{"compound": "Al2AsGaN2", "space_group": "P2_1", "method": "r2SCAN meta-GGA", "lattice constant a [Å]": 5.880, "lattice constant b [Å]": 5.479, "lattice constant c [Å]": 5.891, "density [g/cm³]": 4.546, "mean distance to the nearest neighbour [Å]": 2.005, "β of the conventional cell [°]": 119.3}
{"compound": "Hf2S2Se4Sn", "space_group": "P3m1", "system": "ε_[11-20] = -2%, uniaxial", "method": "r²SCAN+D3(BJ)", "lattice constant a [Å]": 3.722, "lattice constant c [Å]": 18.42, "density [g/cm³]": 6.508, "mean distance to the nearest neighbour [Å]": 2.612, "shortest distance from Se to its first shell of neighbours [Å]": 2.650, "longest distance from Se to its first shell of neighbours [Å]": 2.688}
{"compound": "TlInCl3 (thallium indium chloride)", "space_group": "R3", "method": "GGA-PBEsol", "lattice constant a [Å]": 7.551, "lattice constant c [Å]": 18.91, "density [g/cm³]": 4.540, "mean distance to the nearest neighbour [Å]": 2.708, "shortest distance from Cl to its first shell of neighbours [Å]": 2.518, "longest distance from Cl to its first shell of neighbours [Å]": 2.557}
{"compound": "Ga7P2As2Sb3", "space_group": "R3m", "method": "r2SCAN meta-GGA", "lattice constant a [Å]": 4.109, "lattice constant c [Å]": 70.56, "density [g/cm³]": 5.144, "mean distance to the nearest neighbour [Å]": 2.464}
{"compound": "delafossite AgAlO2", "space_group": "R-3m", "method": "r2SCAN meta-GGA", "lattice constant a [Å]": 2.879, "lattice constant c [Å]": 18.38, "density [g/cm³]": 6.298, "mean distance to the nearest neighbour [Å]": 1.965, "shortest distance from Ag to its first shell of neighbours [Å]": 2.110, "longest distance from Ag to its first shell of neighbours [Å]": 2.110, "expt.": "a = 2.89, c = 18.27 Å"}
{"compound": "Ag2CdSSe3Sn", "space_group": "Cm", "method": "r2SCAN meta-GGA", "lattice constant a [Å]": 8.343, "lattice constant b [Å]": 8.447, "lattice constant c [Å]": 7.416, "density [g/cm³]": 5.484, "mean distance to the nearest neighbour [Å]": 2.520, "β of the conventional cell [°]": 124.0}
{"compound": "AsInS", "space_group": "P2_1/m", "method": "r2SCAN meta-GGA", "lattice constant a [Å]": 4.026, "lattice constant b [Å]": 3.882, "lattice constant c [Å]": 8.517, "density [g/cm³]": 5.553, "mean distance to the nearest neighbour [Å]": 2.534, "β of the conventional cell [°]": 94.77}
{"compound": "α-Cr2Ti", "system": "ε_[111] = +1%, uniaxial", "method": "r2SCAN meta-GGA", "lattice constant a [Å]": 6.832, "density [g/cm³]": 6.328, "mean distance to the nearest neighbour [Å]": 2.547, "shortest distance from Cr to its first shell of neighbours [Å]": 2.405, "longest distance from Cr to its first shell of neighbours [Å]": 2.426, "mean transverse strain [%]": -0.312, "expt.": "unstrained Cr2Ti (C15, Fd-3m): a = 6.93 Å (Ti positions partly replaced by Cr)"}
{"compound": "R-Nb2O5", "method": "GGA-PBEsol", "lattice constant a [Å]": 12.87, "lattice constant b [Å]": 3.820, "lattice constant c [Å]": 3.958, "density [g/cm³]": 4.537, "mean distance to the nearest neighbour [Å]": 1.859, "β of the conventional cell [°]": 90.66, "expt.": "Nb2O5 (phase not stated): density 4.55 g/cm³"}
{"compound": "HfTa2Nb3C6 (hafnium tantalum niobium carbide)", "space_group": "P4mm", "method": "r2SCAN meta-GGA", "lattice constant a [Å]": 3.185, "lattice constant c [Å]": 13.47, "density [g/cm³]": 10.83, "mean distance to the nearest neighbour [Å]": 2.227}
{"compound": "SnSi7", "space_group": "I-42m", "system": "-2% biaxial strain in the (001) plane", "method": "r2SCAN meta-GGA", "lattice constant a [Å]": 5.465, "lattice constant c [Å]": 11.30, "density [g/cm³]": 3.102, "mean distance to the nearest neighbour [Å]": 2.364, "shortest distance from Sn to its first shell of neighbours [Å]": 2.541, "longest distance from Sn to its first shell of neighbours [Å]": 2.541}
{"compound": "KCaBr3", "space_group": "Cmcm", "system": "-1.5% biaxial strain in the (001) plane", "method": "HSE06 hybrid DFT", "lattice constant a [Å]": 4.224, "lattice constant b [Å]": 14.13, "lattice constant c [Å]": 10.89, "density [g/cm³]": 3.260, "mean distance to the nearest neighbour [Å]": 2.975, "shortest distance from Ca to its first shell of neighbours [Å]": 2.894}
{"compound": "CsNa2BiBr6 (cesium sodium bismuth bromide)", "space_group": "R3", "system": "(0001) plane strained biaxially by -2.4%", "method": "r2SCAN meta-GGA", "lattice constant a [Å]": 7.482, "lattice constant c [Å]": 21.39, "density [g/cm³]": 4.167, "mean distance to the nearest neighbour [Å]": 2.951, "shortest distance from Na to its first shell of neighbours [Å]": 2.922, "longest distance from Na to its first shell of neighbours [Å]": 3.051}
{"compound": "MgCdHg4Te6 (magnesium cadmium mercury telluride)", "space_group": "P3m1", "system": "(0001) plane strained biaxially by +1%", "method": "r2SCAN meta-GGA", "lattice constant a [Å]": 4.686, "lattice constant c [Å]": 22.46, "density [g/cm³]": 6.626, "mean distance to the nearest neighbour [Å]": 2.842, "shortest distance from Te to its first shell of neighbours [Å]": 2.808, "longest distance from Te to its first shell of neighbours [Å]": 2.868}
{"compound": "RbPbSbCl6", "space_group": "P312", "system": "at 1.5 GPa", "method": "r2SCAN meta-GGA", "lattice constant a [Å]": 7.234, "lattice constant c [Å]": 6.397, "density [g/cm³]": 3.592, "mean distance to the nearest neighbour [Å]": 2.737, "shortest distance from Sb to its first shell of neighbours [Å]": 2.656, "longest distance from Sb to its first shell of neighbours [Å]": 2.656}
{"compound": "Be3HgS3Se", "space_group": "R3m", "system": "ε_[11-20] = -2%, uniaxial", "method": "r2SCAN meta-GGA", "lattice constant a [Å]": 3.641, "lattice constant c [Å]": 36.91, "density [g/cm³]": 4.799, "mean distance to the nearest neighbour [Å]": 2.143, "shortest distance from S to its first shell of neighbours [Å]": 2.060, "longest distance from S to its first shell of neighbours [Å]": 2.220}
{"compound": "NiCuAl2 intermetallic", "space_group": "P-6m2", "method": "r2SCAN meta-GGA", "lattice constant a [Å]": 2.738, "lattice constant c [Å]": 7.838, "density [g/cm³]": 5.748, "mean distance to the nearest neighbour [Å]": 2.484}
{"compound": "Mg2TaN3 (magnesium tantalum nitride)", "space_group": "C2/c", "method": "r2SCAN meta-GGA", "lattice constant a [Å]": 9.464, "lattice constant b [Å]": 6.158, "lattice constant c [Å]": 5.682, "density [g/cm³]": 6.138, "mean distance to the nearest neighbour [Å]": 2.008, "β of the conventional cell [°]": 117.4}
{"compound": "AgAuCa2Te6Y2", "space_group": "Amm2", "system": "(001) plane strained biaxially by +1%", "method": "r2SCAN meta-GGA", "lattice constant a [Å]": 11.54, "lattice constant b [Å]": 4.346, "lattice constant c [Å]": 14.37, "density [g/cm³]": 6.121, "mean distance to the nearest neighbour [Å]": 2.910, "shortest distance from Te to its first shell of neighbours [Å]": 2.741}
{"compound": "Ag2HfLiNaS4", "space_group": "P-42m", "system": "(001) plane strained biaxially by -2%", "method": "r2SCAN meta-GGA", "lattice constant a [Å]": 5.926, "lattice constant c [Å]": 6.189, "density [g/cm³]": 4.221, "mean distance to the nearest neighbour [Å]": 2.491, "shortest distance from Hf to its first shell of neighbours [Å]": 2.394, "longest distance from Hf to its first shell of neighbours [Å]": 2.394}
{"compound": "S2Te", "space_group": "R-3m", "system": "(0001) plane strained biaxially by -1%", "method": "HSE06+D3", "lattice constant a [Å]": 3.733, "lattice constant c [Å]": 18.59, "density [g/cm³]": 4.258, "mean distance to the nearest neighbour [Å]": 2.645, "shortest distance from S to its first shell of neighbours [Å]": 2.645, "longest distance from S to its first shell of neighbours [Å]": 2.645}
{"compound": "Zr3Au2In intermetallic", "space_group": "P4/mmm", "method": "r2SCAN meta-GGA", "lattice constant a [Å]": 3.140, "lattice constant c [Å]": 12.38, "density [g/cm³]": 10.64, "mean distance to the nearest neighbour [Å]": 3.000}
{"compound": "ordered Mg0.2Cd0.4Zn0.4O", "space_group": "R3m", "system": "(10-10) plane strained biaxially by +2%", "method": "HSE06 hybrid DFT", "lattice constant a [Å]": 3.308, "lattice constant c [Å]": 42.75, "density [g/cm³]": 5.541, "mean distance to the nearest neighbour [Å]": 2.020, "shortest distance from Cd to its first shell of neighbours [Å]": 2.162, "longest distance from Cd to its first shell of neighbours [Å]": 2.214}
{"compound": "Ti3RuAl2 intermetallic", "space_group": "P4/mmm", "method": "r2SCAN meta-GGA", "lattice constant a [Å]": 3.133, "lattice constant c [Å]": 9.414, "density [g/cm³]": 5.365, "mean distance to the nearest neighbour [Å]": 2.697, "mean distance from Ti to its 14 nearest neighbours [Å]": 2.895}
{"compound": "BaP3 (barium phosphide)", "space_group": "C2/m", "system": "(100) plane strained biaxially by +3%", "method": "r2SCAN meta-GGA", "lattice constant a [Å]": 11.52, "lattice constant b [Å]": 7.925, "lattice constant c [Å]": 4.921, "density [g/cm³]": 3.702, "mean distance to the nearest neighbour [Å]": 2.465, "shortest distance from P to its first shell of neighbours [Å]": 2.191}
{"compound": "Hf6PtAl2", "space_group": "P-62m", "system": "-2% biaxial strain in the (11-20) plane", "method": "r2SCAN meta-GGA", "lattice constant a [Å]": 7.832, "lattice constant c [Å]": 3.271, "density [g/cm³]": 12.39, "mean distance to the nearest neighbour [Å]": 2.805, "shortest distance from Hf to its first shell of neighbours [Å]": 2.680, "longest distance from Hf to its first shell of neighbours [Å]": 3.284, "expt.": "unstrained Hf6PtAl2 (P-62m): a = 7.905, c = 3.344 Å (polycrystal, X-ray powder diffraction)"}
{"compound": "Sr2RuGaN (strontium ruthenium gallium nitride)", "space_group": "P4/mmm", "method": "r2SCAN meta-GGA", "lattice constant a [Å]": 5.374, "lattice constant c [Å]": 3.804, "density [g/cm³]": 5.442, "mean distance to the nearest neighbour [Å]": 2.494}
{"compound": "fluorite CaF2", "method": "r2SCAN meta-GGA", "lattice constant a [Å]": 5.439, "density [g/cm³]": 3.223, "mean distance to the nearest neighbour [Å]": 2.355, "mean distance from F to its 4 nearest neighbours [Å]": 2.355, "expt.": "a = 5.45 Å, density 3.1 g/cm³ (fluorite, specific gravity of mineral)"}
{"compound": "Pb2CdI6 (lead cadmium iodide)", "space_group": "P-31m", "method": "HSE06+D3", "lattice constant a [Å]": 7.827, "lattice constant c [Å]": 7.155, "density [g/cm³]": 5.635, "mean distance to the nearest neighbour [Å]": 3.072, "shortest distance from Pb to its first shell of neighbours [Å]": 3.232, "longest distance from Pb to its first shell of neighbours [Å]": 3.232}
{"compound": "Cs2LiTlCl6 (cesium lithium thallium chloride)", "space_group": "Fm-3m", "method": "r2SCAN meta-GGA", "lattice constant a [Å]": 10.44, "density [g/cm³]": 4.026, "mean distance to the nearest neighbour [Å]": 2.825, "shortest distance from Li to its first shell of neighbours [Å]": 2.613, "longest distance from Li to its first shell of neighbours [Å]": 2.613}
{"compound": "LaOBr", "space_group": "P4/nmm", "method": "r2SCAN meta-GGA", "lattice constant a [Å]": 4.138, "lattice constant c [Å]": 7.641, "density [g/cm³]": 5.960, "mean distance to the nearest neighbour [Å]": 2.695, "expt.": "a = 4.145, c = 7.359 Å (PbFCl type), density 6.11 g/cm³ (PbFCl type, X-ray density from lattice constants, X-ray diffraction)"}
{"compound": "LiNbO3-type GeO3Zn", "system": "ε_[11-20] = +1%, uniaxial", "method": "r2SCAN meta-GGA", "lattice constant a [Å]": 5.016, "lattice constant c [Å]": 13.02, "density [g/cm³]": 6.489, "mean distance to the nearest neighbour [Å]": 1.894, "shortest distance from Ge to its first shell of neighbours [Å]": 1.871, "longest distance from Ge to its first shell of neighbours [Å]": 1.963}